DFT results

According to DFT-PBEsol, monoclinic RbLiZnS₂ (#15) (+1.5% isotropic strain within the (100) plane) has a static k value of 9.8.
At the DFT-PBEsol level, YAlTe3 (P21/m) (remark: doubtful) shows a static k value of 10.7.
At the DFT-PBEsol level, rhombohedral YGaCO (#166) ([11̄00] axis strained uniaxially by -3%) shows a static k value of 20.1.
At the DFT-PBEsol level, orthorhombic Mg₂CdZnSe₄ (#38) shows a static k value of 8.9.
At the DFT-PBEsol level, rhombohedral ZnCN₂ (#166) shows a static k value of 16.3.
At the DFT-r2SCAN level, orthorhombic LaLu₃S₄F₄ (#44) shows a static k value of 26.6.
At the r2SCAN+D3(BJ) level, tetragonal MgCu₂SiS₄ (#121) (+2.25% (001) biaxial strain, out-of-plane dimension fixed) shows a static k value of 8.4.
According to DFT-PBEsol, monoclinic K₃Bi₃TeS₂Se₃ (#8) (remark: doubtful) has a static k value of 34.0.
According to DFT-PBEsol, tetragonal Ga₂Se₅ (#87) has a static k value of 21.9.
According to DFT-r2SCAN, monoclinic AgZn₂AlSeS₃ (#8) has a static k value of 8.5.
At the DFT-r2SCAN level, monoclinic Pb₃CdSe₄ (#12) (-2.25% (010) biaxial strain, out-of-plane dimension fixed) (remark: doubtful) shows a static k value of 77.6.
At the DFT-r2SCAN level, Sr2OPo (P4/nmm) (+1.5% shear strain between [001] and [110]) shows a static k value of 13.0.
At the DFT-PBEsol level, ilmenite-type CaSnO₃ shows a static k value of 11.0. Experimentally, CaSnO3 (perovskite, Pnma) has a static permittivity of 14 (ceramic, 293 K, at 1 MHz).
According to DFT-PBEsol, cubic CdHfF₆ (#225) has a static k value of 6.0.
At the DFT-PBEsol level, triclinic K₄ICl₇ (#1) shows a static k value of 13.1.
According to DFT-PBEsol, tetragonal MgCdZn₂Te₄ (#121) (remark: doubtful) has a static k value of 10.6.
According to DFT-PBEsol, alpha-Zn₂V₂O₇ has a static k value of 9.9. Measurements on it find a static permittivity of 9.67 (polycrystal, microwave dielectric measurement).
According to DFT-PBEsol, MgZn4Se3Te2 (Cm) (+1% biaxial strain in the (001) plane) (remark: doubtful) has a static k value of 10.4.
According to DFT-r2SCAN, cubic RaSrMgMoO₆ (#216) (same cell size and shape as BaSrMgMoO₆) has a static k value of 25.4.
At the DFT-PBEsol level, rhombohedral ScBi₃S₆ (#148) shows a static k value of 36.1.
At the DFT-PBEsol level, orthorhombic BaAl₂Te₂Se₂ (#30) shows a static k value of 10.2.
According to DFT-r2SCAN, LiN3 (C2/m) has a static k value of 9.1.
At the DFT-PBEsol level, rhombohedral Sr₄P₂BrI (#166) shows a static k value of 12.1.
According to DFT-PBEsol, rhombohedral CaB₂HfO₆ (#167) (-2.4% isotropic strain within the (0001) plane) has a static k value of 11.3.